formula; space group; functional; volume [Å³/atom]; measured
BaPdSb3; Cmcm; r2SCAN+rVV10; 28; -
Cd4MnTe5; I-4; r2SCAN+rVV10; 34; -
CsHgFe2Cl8; C2; r2SCAN+U+rVV10; 29; -
Fe2TlNaBr8; C2/m, monoclinic; r2SCAN+U+rVV10; 33; -
KGdS2O8; P-1, triclinic; DFT (r2SCAN); 14; -
Pd21La2Si6; Fm-3m, cubic; DFT (r2SCAN); 16; -
PtAgIn4; P4/mmm; DFT (r2SCAN); 23; -
Cd3Ba4Li2P6; Cmcm, orthorhombic; r2SCAN+rVV10; 25; -
KSr2F6; Immm; DFT (r2SCAN); 17; -
UBaTlBr6; P-31c, trigonal; r2SCAN+U; 42; -
LaPb2TlS4; P2/m, monoclinic; r2SCAN+rVV10; 27; -
FeCo3S8; R-3, rhombohedral; DFT (r2SCAN); 14; -
PmMnOSe2; P4/nmm; DFT (r2SCAN); 20; -
TaZr3; Pmmn, orthorhombic; DFT (r2SCAN); 22; -
Pt2PdTi2; P4/mbm, tetragonal; DFT (r2SCAN); 16; -
AuPt5V4; P4/mmm, tetragonal; DFT (r2SCAN); 15; -
Ti2InC; R-3m; DFT (r2SCAN); 15; -
MgCuBaF7; P21/c, monoclinic; DFT (r2SCAN); 13; -
PdFe2Y6; Immm, orthorhombic; DFT (r2SCAN); 25; -
Zr4RuRh; P4/mmm; DFT (r2SCAN); 19; -
Ra2HfSe4; I4/mmm; r2SCAN+rVV10; 32; -
Ta2Ba4O9; C2/c, monoclinic; DFT (r2SCAN); 17; Ta2Ba4O9 (P63/m): volume = 17.83 Å³/atom (diffraction)
Pd6Ca2Si3; P-62m, hexagonal; DFT (r2SCAN); 18; -
AlPdZrLi; F-43m, cubic; DFT (r2SCAN); 16; -